formula  space group  case  theory  remark  formation energy from the elements [eV atom⁻¹]  observed
hexagonal GaTe  P63/mmc  sheet, 1 layer  SevenNet-l3i5 (machine-learned potential)  doubtful: it includes the strain energy of another functional's geometry  -0.4  -
rhombohedral Ga2InAlO6  R3, no. 146  -  DFT (PBEsol)  -  -2.1  -
monoclinic AlGaSc2YN5  Cm, no. 8  -  DFT (PBE)  doubtful: it includes the strain energy of another functional's geometry  -1.2  -
HfZrO4  Pc  -  r2SCAN+D3(BJ)-ATM  -  -3.8  -
PtAg  P-6m2  -  DFT (PBE)  -  0.0  -
CaMgCuS3  P-62m  -  rev-vdW-DF2  doubtful: it includes the strain energy of another functional's geometry  -1.2  -
ellisite (Tl3AsS3)  -  -  WC  -  -0.3  -
trigonal In3AgNi  P3m1, no. 156  -  DFT (PBE)  -  -0.1  -
rhombohedral SnGeSTe  R3m, no. 160  -  PET-MAD-S 1.6 (machine-learned potential)  doubtful: it relaxed to a cell whose proportions differ from the given one's by over 8%  -0.2  -
Mo3WS4Te4  -  sheet  DFT (PBEsol)  doubtful: it includes the strain energy of another functional's geometry  -0.5  -
rock-salt NbC  -  -  r2SCAN meta-GGA  doubtful: it includes the strain energy of another functional's geometry  -0.7  formation enthalpy = -134.9 kJ/mol, or -0.6991 eV/atom (298 K)
tetragonal TiSb2  I4/mcm, no. 140  -  r2SCAN meta-GGA  -  -0.4  -
rhombohedral NbTaNa2S6  R3, no. 146  -  DFT-LDA  doubtful: it includes the strain energy of another functional's geometry  -1.1  -
CoSnCl6  R3  -  DFT-LDA  doubtful: it includes the strain energy of another functional's geometry  -1.0  -
monoclinic Si3GeO8  C2, no. 5  -  MACE-MPA-0 (machine-learned potential)  -  -2.7  -
InTe  P-6m2  -  PET-MAD-S 1.6+D3(BJ) (machine-learned potential)  -  -0.5  InTe (I4/mcm): formation enthalpy = -71.2 kJ/mol, or -0.369 eV/atom (298.15 K, direct synthesis in a calorimetric bomb)